Computed values

Crystal  Space group  Case  lab value  Theory  Remark  Result
paraelectric LN  -  (0001) biaxial strain, ε = -3%  unstrained LiNbO3 (R-3c): a = 5.138, c = 13.499 Å (diffraction); unstrained LiNbO3 (point group 3m, R3c): density = 4.7 g/cm³ (single crystal)  GGA-PBEsol  -  lattice parameter along the a axis 5.028 Å; lattice parameter c 13.97 Å; density 4.815 g/cm^3; average distance from each atom to its closest neighbor 1.895 Å; smallest first-neighbour distance of lithium 1.876 Å; maximum first-shell bond length around lithium 1.876 Å
Ta3SiC4  P-43m  +3% axial strain along [001] at fixed cross-section  -  CHGNet 0.3.0 (machine-learned potential)  -  E_strain 8.357 meV atom⁻¹; uniaxial normal stress (compression negative) 6.619 GPa
Ba2BiNbO6  Pmm2  -  -  GGA-PBE  doubtful: it includes the strain energy of another functional's geometry  ΔEf -2.33 eV atom⁻¹
Ca3ZnF8  Cmmm  biaxially strained by -3.6% in the (100) plane, cell otherwise fixed  -  GGA-PBEsol  doubtful  direction-averaged hole mass mh (harmonic mean) 4.260 m_0
MgAgHgSn  F-43m  -  -  GGA-PBEsol  -  ΔEf -0.04 eV atom⁻¹
barium gallate  Cc  -  -  GGA-PBEsol  -  calculated minimum direct energy gap 3.039 eV
Sn2S2SeTe  P3m1  (0001) biaxial strain, ε = +2%  -  PBE+D3(BJ)  -  lattice parameter along the a axis 3.875 Å; lattice parameter c 11.78 Å; density 5.507 g/cm^3; average distance from each atom to its closest neighbor 2.712 Å; smallest first-neighbour distance of sulfur 2.646 Å; maximum first-shell bond length around sulfur 2.647 Å
Au3Zn3SnGe  Pm  -  -  GGA-PBEsol  -  average of the 12 shortest interatomic distances from the Au site 2.975 Å
Nb2SSe3  -  sheet, on the lattice of Re2SSe3  -  DFT-LDA  doubtful  work function φ 5.66 eV
Mg6CrNi3O12  R32  -  -  r²SCAN  -  largest local magnetic moment (spin contribution) 2.820 Bohr magnetons
RbLi2CuO2  I4mm  -  -  AM05  -  electron effective mass 0.69 m_0
W2Hf2S5Se3  P3m1  on the lattice of W2Mo2S5Se3  -  PBE+D3(BJ)  -  electronic DOS in a window of about ±0.4 eV centered on the Fermi energy 0.381 states/eV per atom
TiAgAl2  P3m1  same cell size and shape as TiNiAl2  -  PW91  -  calculated band gap 0.00 eV
Cu12As4S13  I-43m  -1% biaxial strain in the (001) plane  -  GGA-PBE  -  electronic DOS in a window of about ±0.4 eV centered on the Fermi energy 0.334 states/eV per atom
VCo2NiSi2  P21/m  +1% axial strain along [001] at fixed cross-section  -  GGA-PBEsol  -  average distance from each atom to its closest neighbor 2.296 Å; smallest first-neighbour distance of cobalt 2.213 Å; maximum first-shell bond length around cobalt 2.767 Å
Mg3SeTe2  P3m1  -  -  mBJ  -  electron effective mass 0.28 m_0